Computed values

β-gallium sesquiselenide / LDA / volume 23.5 Å³ per atom [measured: volume = 24.56 Å³/atom (diffraction)]
Zn4Mg2Se3S2Te [P1] / PET-MAD-S 1.6 (machine-learned potential) / bulk modulus 57 GPa
In3Al2NP4 [R3m] / GFN1-xTB (tight binding) / volume 22.3 Å³ per atom
Be2Si2Bi3Sb [C2] / PBEsol / energy of formation 0.27 eV per atom
Ca3SeC3 [Cmmm], +1% uniaxial strain parallel to [010] / r2SCAN / volume 21.2 Å³ per atom
MnReGa2Si2 [Imma] / r2SCAN / density 9.323 g/cm³ / mean distance to the nearest neighbour 2.501 Å / lattice constant a 4.415 Å / lattice constant b 4.419 Å / lattice constant c 15.95 Å / mean distance from Re to its 14 nearest neighbours 2.745 Å
Ga (elemental gallium) [R-3m], P = 2 GPa / LDA / density of states within about 0.4 eV of the Fermi level 0.259 states/eV per atom
ordered Mo0.25W0.75O3 [Pm], (001)-plane biaxial strain: -0.8% / PBEsol / volume 13.8 Å³ per atom